Simulation summary

Q: What does EAM (force field) give for FePdNi in P-6m2?
A: The incompressibility is 147 GPa.

Q: What does DFT (PBEsol) give for CsAlTe2 in C2/c?
A: The vt (polycrystal) is 1.169 km s⁻¹ and the Debye characteristic temperature from elastic data is 114.1 K.

Q: What does HSE06+D3 give for arsenic triselenide (As2Se3) in C2/m (pressure: 1.5 GPa)?
A: The electron band mass is 0.16 m_e.
As measured, As2Se3 (phase not stated) at ambient pressure has an electron mass of 0.36 m_e.

Q: What does DFT-LDA give for Ir12Co2Ru in I4/m?
A: The magnetization M is 0.16 μB/atom.

Q: What does PET-MAD-S 1.6 (machine-learned potential) give for CaLaSe2 in P4/mmm?
A: The ΔHf is -2.23 eV per atom.

Q: What does PBEsol+DMFT give for Na3Mn2BiO6 in C2 (biaxially strained by +0.75% in the (001) plane)?
A: The maximum dynamically screened moment of a d shell in the paramagnetic state is 3.916 μB and the largest instantaneous d-electron local moment is 3.987 μB.

Task: estimate the DFT (PBEsol) result for TaAu6Ni2 in C2/m.
Answer: ΔHf -0.05 eV per atom

Q: What does rev-vdW-DF2 give for W4Se5Te3 in Cm (+1.2% uniaxial strain along [010]) (remark: doubtful)?
A: The electron band mass is 0.49 m_e.

Q: What does HSE06 hybrid DFT give for LiVSe2 in R3m (biaxially strained by -0.75% in the (0001) plane)?
A: The theoretical lowest direct band-gap energy E_dir is 0.953 eV, the total energy per atom referenced to zero strain is 1.116 meV/atom and the average of the two in-plane principal stresses (tension taken as positive) is -1.453 GPa.

Q: What does DFT (PBEsol) give for WPt4Ag3 in I4/mmm (using the WPt4Cu3 cell parameters)?
A: The mean density of states in a window of roughly ±0.2 eV centred on EF is 0.572 states/eV per atom.

Task: estimate the HSE06+BSE result for PH4Br in P4/nmm.
Answer: binding energy Eb of the lowest-energy direct exciton 0.482 eV, excitation energy of the lowest-lying bright excitonic state 4.982 eV and n(589 nm) with excitonic effects 2.139

Q: What does r2SCAN meta-GGA give for Rh5Fe in P4/mmm (remark: not the ground state)?
A: The mean density of states in a window of roughly ±0.2 eV centred on EF is 1.158 states/eV per atom, the spin polarization P close to the Fermi level is -1.91 % and the maximum local spin moment is 3.343 μB.

Q: What does r2SCAN meta-GGA give for MgHg4S2Se3 in R3m?
A: The atomic volume is 27.5 A^3/atom.

Task: estimate the r2SCAN meta-GGA result for anosovite-type tantalum(V) nitride (ε_[001] = +3%, uniaxial).
Answer: lattice parameter along the a axis 3.838 Å, cell parameter along the b axis 10.24 Å, lattice parameter c 10.62 Å, mass per unit volume 9.755 g/cc, average nearest-neighbor distance 1.995 Å and shortest N–X distance (X in the first shell) 1.952 Å
When Ta3N5 (Cmcm) is measured, a = 3.893, b = 10.264, c = 10.264 Å (diffraction, on the paper's own axes). When unstrained Ta3N5 (Cmcm) is measured, the density is 9.85 g/cm³.

Q: What does rev-vdW-DF2 give for ordered InTe0.5Se0.5 in P-3m1?
A: The atomic volume is 33.2 A^3/atom.

Task: estimate the r2SCAN meta-GGA result for Al in Fm-3m.
Answer: atomic volume 15.9 A^3/atom
Experiment gives it a volume of 16.60 Å³/atom (diffraction).